Computed values

compound, symmetry, case, method, remark, result, experiment
LaLuAl2O6, I-42m, -, r2SCAN, -, calculated smallest direct gap 4.374 eV, -
rhombohedral MgAl2S2Se2, R-3m, ε_biax = -2.4% in the (0001) plane, SCAN, -, hole mass (harmonic mean over directions) 0.926 m_e, -
tetragonal CoNi11O16, P-4m2, -, r2SCAN, -, magnetic moment 0.04 μB/atom, -
tetragonal Sr2SO, P4/mmm, -, r2SCAN, -, volume 23.1 Å³/atom, -
tetragonal TaNbC2, P4/mmm, -, MACE-MPA-0 (machine-learned potential), -, volume 11.3 Å³/atom, -
monoclinic PbBi, C2/m, uniaxial [100] strain of -0.5%, PBE, -, "density of states within about 0.2 eV of the Fermi level 0.553 states/eV per atom; energy relative to the unstrained cell -0.026 meV/atom; uniaxial stress, positive in tension -0.051 GPa", -
trigonal CoFe, P-3m1, -, MACE-MPA-0 (machine-learned potential), -, volume 11.8 Å³/atom, CoFe (Pm-3m): volume = 11.66 Å³/atom (diffraction)
orthorhombic GeSi3O8, Cmmm, "under biaxial strain of +3% in the (010) plane, other dimensions fixed", PET-MAD-S 1.6 (machine-learned potential), -, "energy relative to the unstrained cell 35.25 meV/atom; mean in-plane stress, positive in tension 21.50 GPa", -
InGaAsP, Pmm2, -, PBE, without LO-TO splitting, highest zone-center phonon 306 cm-1, -
NaScZr2O6, Fm-3m, -, MACE-MPA-0 (machine-learned potential), -, shear modulus (Hill average) 70.12 GPa; Young's modulus (Hill average) 183.2 GPa; elastic constant C11 321.4 GPa; elastic constant C12 75.30 GPa; elastic constant C44 47.23 GPa; Poisson's ratio (Hill average) 0.306, -
trigonal ZrSnSe4, P-3m1, -, r²SCAN+D3(BJ), -, density 5.616 g/cm³; mean distance to the nearest neighbour 2.700 Å; lattice constant a 3.806 Å; lattice constant c 12.39 Å; mean distance from the Se site to its 3 nearest neighbours 2.700 Å, -
trigonal TlCoAlF6, P321, -, PBE+U, -, largest spin moment on one atom 2.820 μB, -
triclinic BiSbSeTe2, P1, "[100], [001] shear strain component = +4.5%", SevenNet-l3i5+D3(BJ) (machine-learned potential), -, energy relative to the unstrained cell 5.528 meV/atom; shear stress 1.269 GPa, -
orthorhombic CoCuGeSi, Pmc2_1, uniaxial [010] strain of -1.2%, PBEsol, -, longest distance from Ge to its first shell of neighbours 2.731 Å; mean transverse strain 0.367 %, -
In3AlN4, Pm, "+1.5% biaxial strain in the (100) plane, other dimensions held", r²SCAN+D4, -, electron effective mass 0.10 m_e, -
orthorhombic Mo2Se3Te, Pmm2, ε_biax = -2.25% in the (010) plane, LDA, -, hole mass (harmonic mean over directions) 0.623 m_e, -